crystal & space group & case & experiment & theory & remark & result \\
\hline
Ta3C2 & P-3m1 & - & - & LDA & - & density of states within about 0.2 eV of the Fermi level 0.530 states/eV per atom \\
LiCsTeBr$_6$ & P312, #149 & - & - & TASK & - & calculated band gap 3.33 eV \\
Mg$_5$CaP$_4$ & P$\bar{3}$m1, #164 & biaxial ε$_∥$ = +1.6%, (0001) plane & - & PBEsol+D3 & - & volume 20.5 Å³/atom \\
AlRu$_2$Nb & Fm$\bar{3}$m, #225 & - & volume = 14.43 Å³/atom (diffraction) & vdW-DF-cx & - & volume 14.6 Å³/atom \\
hcp iron & - & biaxial ε$_∥$ = -0.75%, (11$\bar{2}$0) plane & unstrained Fe (Im-3m): volume = 11.84 Å³/atom (diffraction) & LDA & - & volume 9.4 Å³/atom \\
barium disilicide & P6/mmm, #191 & uniaxially strained by +0.5% along [11$\bar{2}$0] & - & BEEF-vdW & - & density of states within about 0.2 eV of the Fermi level 0.623 states/eV per atom; mean Fermi velocity 5.468 10⁵ m/s; energy relative to the unstrained cell -0.192 meV/atom; uniaxial stress, positive in tension -0.174 GPa \\
MgZnO2 & C2/m & at 5 GPa & - & PBEsol & without LO-TO splitting & top optical phonon 552 cm-1 \\
BaPtF & R-3m & - & - & PBEsol & - & hole mass (harmonic mean over directions) 3.658 m_e; shear modulus (Hill average) 29.06 GPa; Young's modulus (Hill average) 77.64 GPa; elastic constant C11 146.8 GPa; elastic constant C12 88.22 GPa \\
NbW$_2$B$_2$ & P4/mbm, #127 & - & - & HSE06 & without LO-TO splitting & top optical phonon 607 cm-1 \\
IrVSb & F$\bar{4}$3m, #216 & external pressure of 2.5 GPa & - & r2SCAN+rVV10 & - & net moment 0.33 μB/atom \\
Ga$_4$B$_2$As$_3$Sb$_3$ & P3m1, #156 & - & - & r²SCAN & - & lowest optical phonon at the zone centre (negative if imaginary) 35.06 cm⁻¹ \\
Al$_5$InP$_6$ & R3, #146 & in the unit cell of InGa$_5$P$_6$ & - & HSE06 & - & lowest optical phonon at the zone centre (negative if imaginary) 88.86 cm⁻¹ \\